compound & space group & system & method & remark & result & measured \\
\hline
GdBi$_2$O$_4$Cl & P4/mmm & substitutional S on the O site (SO), 1 in 16 & hybrid DFT (HSE06) & - & calculated widest band gap in the vicinity of the Fermi level 1.665 eV; calculated highest occupied to lowest unoccupied eigenvalue gap 1.665 eV; total magnetic moment per cell 28 μ_B; largest local spin magnetic moment μ$_{spin}$ 6.842 μ_B & undoped GdBi2O4Cl (P4/mmm): band gap = 2.34 eV (powder, diffuse reflectance) \\
Mg$_3$BN$_3$ & P6$_3$/mmc & substitutional Zr on the Mg site (ZrMg) (3-fold site), 1 in 18 & hybrid DFT (HSE06) & doubtful: the moment doesn't fit the electron count, so bands are partly filled on this k-mesh & calculated widest band gap in the vicinity of the Fermi level 1.449 eV; calculated highest occupied to lowest unoccupied eigenvalue gap 0.000 eV; total magnetic moment per cell 1 μ_B; largest local spin magnetic moment μ$_{spin}$ 0.326 μ_B & - \\
AgCu$_2$BiF$_8$ & I422 & neutral vacancy on the F sublattice (VF), 24-atom cell & hybrid DFT (HSE06) & doubtful & calculated widest band gap in the vicinity of the Fermi level 1.450 eV & - \\
MgCdZn5O7 & R3m & - & r2SCAN+D3(BJ)-ATM & - & calculated widest band gap in the vicinity of the Fermi level 0.853 eV; calculated highest occupied to lowest unoccupied eigenvalue gap 0.853 eV & - \\
Rb2ScInCl6 & R-3 & neutral Cl vacancy, 30-atom cell & hybrid DFT (HSE06) & - & calculated widest band gap in the vicinity of the Fermi level 2.538 eV; calculated highest occupied to lowest unoccupied eigenvalue gap 1.431 eV; total magnetic moment per cell 1 μ_B; largest local spin magnetic moment μ$_{spin}$ 0.233 μ_B & - \\
Y$_2$SSe$_2$ & Cmcm & neutral vacancy on the S sublattice (VS), 30-atom cell & hybrid DFT (HSE06) & doubtful: the moment doesn't fit the electron count, so bands are partly filled on this k-mesh & calculated widest band gap in the vicinity of the Fermi level 0.561 eV; calculated highest occupied to lowest unoccupied eigenvalue gap 0.000 eV; total magnetic moment per cell 0.750 μ_B; largest local spin magnetic moment μ$_{spin}$ 0.064 μ_B & - \\
Ga$_4$Al$_3$As$_7$ & R3 & neutral Al-on-Ga antisite defect (AlGa) (site 2 of 2), 42-atom cell & hybrid DFT (HSE06) & - & calculated widest band gap in the vicinity of the Fermi level 2.063 eV; calculated highest occupied to lowest unoccupied eigenvalue gap 2.063 eV & - \\
WMoSe$_3$Te & Pmm2 & - & hybrid DFT (HSE06) & - & calculated widest band gap in the vicinity of the Fermi level 0.999 eV; calculated highest occupied to lowest unoccupied eigenvalue gap 0.999 eV & - \\